First-principles data

## iron aluminum oxide (FeAlO3) [C2/m]
r2SCAN+U results
V/N: 10 Å³ per atom
experiment: FeAlO3 (Pna21): volume = 9.82 Å³/atom (30 K, diffraction)

## yttrium zirconium nitride (Y2ZrN3) [P-3m1], (01-13) face
r2SCAN meta-GGA results
specific surface energy: 1.6 J m⁻²

## Zn16ReP7N24 [Pm]
r2SCANh results
magnetic moment: 0.0 μ_B/atom

## zinc beryllium telluride (ZnBe4Te5) [R3m]
r2SCAN meta-GGA results
shear modulus: 37 GPa
Young's modulus: 92 GPa

## zinc beryllium selenide (ZnBe3Se4) [I-42m]
r2SCAN+rVV10 results
formation energy per atom: -0.9 eV atom⁻¹

## bismuth mercury tungsten oxide (Bi4HgW3O16) [Cc]
r2SCAN meta-GGA results
ρ: 9.06 g/cc
E_compound − E_competing phases: 9 meV atom⁻¹
cohesion energy: 5.09 eV atom⁻¹

## Ba2Ta2O7 [I4/mmm]
HSE06 hybrid DFT results
computed minimum direct band gap: 3.95 eV

## ordered BeSn0.5Si0.5As2 [Pc]
r2SCAN+rVV10 results
B0: 77 GPa

## D0c Pt3Al
r2SCAN meta-GGA results
computed band gap: 0.0 eV

## Li4Sc3Zr7Co8Cu3Sn6Sb4 [Cm]
r2SCAN meta-GGA results
ρ: 7.44 g/cc
E_compound − E_competing phases: 74 meV atom⁻¹
cohesion energy: 4.45 eV atom⁻¹

## barium cadmium arsenide (BaCd2As2) [I4/mmm]
HSE06 hybrid DFT results
computed minimum direct band gap: 0.70 eV
experiment: BaCd2As2 (CaAl2Si2-type trigonal, P-3m1): band gap = 0.4 eV (ceramic, four-probe electrical resistivity versus temperature)

## PdSc4Ge3O14 [R-3m]
r2SCAN meta-GGA results
formation energy per atom: -2.6 eV atom⁻¹

## Ca4PbO5 [I4/m]
HSE06 hybrid DFT results
computed band gap: 3.5 eV

## lutetium actinium sulfide (LuAcS3) [Pnma]
r2SCAN+rVV10, without spin-orbit coupling, at 300 K results
m*_DOS,e: 1.12 m₀
m*_DOS,h: 0.74 m₀

## calcium magnesium vanadium oxide (Ca5Mg4V6O24) [C2], (110) face
r2SCAN meta-GGA results
specific surface energy: 0.8 J m⁻²

## lithium zinc indium telluride (LiZn2InTe4) [I-42m], hydrogen at an interstitial site (H_i)
the study of a defect in DD-RSH-CAM (with r2SCAN+rVV10's lattice and size correction) results
donor ionisation energy EC − ED calculated with DD-RSH-CAM: 1.26 eV
defect acceptor ionization energy EA − EV from DD-RSH-CAM: 1.44 eV
depth of the deepest CTL from the closest band edge (DD-RSH-CAM functional): 1.26 eV
H⁺ interstitial formation energy for EF at the top of the valence band (DD-RSH-CAM, chemical potential set by H2 gas): 0.75 eV

## Sr2HfGeO6 [I4/m]
r2SCAN meta-GGA results
ρ: 7.06 g/cc
E_compound − E_competing phases: 7 meV atom⁻¹
cohesion energy: 6.17 eV atom⁻¹

## ordered CdTe0.75S0.25 [Pmm2]
r2SCAN+rVV10 results
B0: 46 GPa

## ErRh4B4 [Ccce]
r2SCAN meta-GGA results
shear modulus: 91 GPa
Young's modulus: 243 GPa

## ThCr2Si2-type BaRu2As2 [I4/mmm], (001) surface, slab: large
r2SCAN meta-GGA results
carbon adsorption energy calculated with the r²SCAN functional: 2.81 eV
oxygen adsorption energy calculated with the r²SCAN functional: -0.46 eV
r²SCAN adsorption energy difference ΔE_C* − ΔE_O*: 3.27 eV

## B2O3 (boron oxide) [P-6]
r2SCAN meta-GGA results
magnetic moment: 0.0 μ_B/atom

## LaNbO4 [P21/c]
HSE06 hybrid DFT results
computed band gap: 4.7 eV
experiment: LaNbO4 (C2/c): optical gap = 4.35 eV (from a fit that allows for excitons, at an unstated temperature, by diffuse reflectance, on a powder)

## iron gallium antimonide (Fe6GaSb3) [P4/mmm]
r2SCAN meta-GGA results
remark: with spin-orbit coupling
E_compound − E_competing phases: 152 meV atom⁻¹

## beryllium titanium nitride (Be2TiN2) [P63/mmc]
r2SCANh results
formation energy per atom: -1.3 eV atom⁻¹

## CaScGaSiO6 [P21/c], V on Sc's site
the study of a defect (r2SCAN, against HSE06's band edges) results
E_form (mid-gap Fermi level, growth conditions favoring the defect): 0.18 eV

## La4NiBi2 [I-42d], (210) surface, no spin
GGA-PBEsol results
work function Φ: 3.3 eV

## ordered AlAs0.0625P0.9375 [P2/m]
HSE06 hybrid DFT results
computed band gap: 1.8 eV

## Sc2Te2Se [Fddd]
r2SCAN meta-GGA results
ρ: 5.00 g/cc
E_compound − E_competing phases: 11 meV atom⁻¹
cohesion energy: 4.63 eV atom⁻¹

## ZnV2O6 (zinc metavanadate) [C2/m]
HSE06 hybrid DFT results
V/N: 13 Å³ per atom
experiment: ZnV2O6 (C2): volume = 11.07 Å³/atom (diffraction)

## SiC [P42/mnm]
r2SCAN meta-GGA results
conduction-band effective mass: 0.37 m₀
experiment: SiC (phase not stated): electron mass = 0.6 m_e

## InCl [Cmcm], (111) surface
r2SCAN meta-GGA results
specific surface energy: 0.1 J m⁻²

## potassium niobium oxide (KNbO2) [P63/mmc], gap: HSE06, wavelength: 589, thickness: 500
r2SCAN with independent particles and HSE06's gap, where absorption reaches 1 per μm results
remark: by direct transitions alone, 0.43 eV above the indirect gap
photon energy at which the absorption coefficient reaches 1 μm⁻¹: 2.27 eV